K2AgVS4 (Fddd): calculated and measured properties

Volume. Calculations give 26.32 Å³/atom with r2SCAN, 25.16 Å³/atom with PBEsol, 27.06 Å³/atom with HSE06, 26.33 Å³/atom with r2SCANh, 25.32 Å³/atom with r2SCAN+rVV10, 29.32 Å³/atom with revPBE, 28.7 Å³/atom with B3LYP, 24.92 Å³/atom with PET-OMat-S+D3(BJ) (machine-learned potential), 27.35 Å³/atom with PBE, 27.03 Å³/atom with PBE0, 25.66 Å³/atom with r2SCAN+D4, 26.61 Å³/atom with revTPSS, 23.37 Å³/atom with LDA and 26.11 Å³/atom with PET-MAD-S 1.6 (machine-learned potential). In the lab it is 26.18 Å³/atom (diffraction).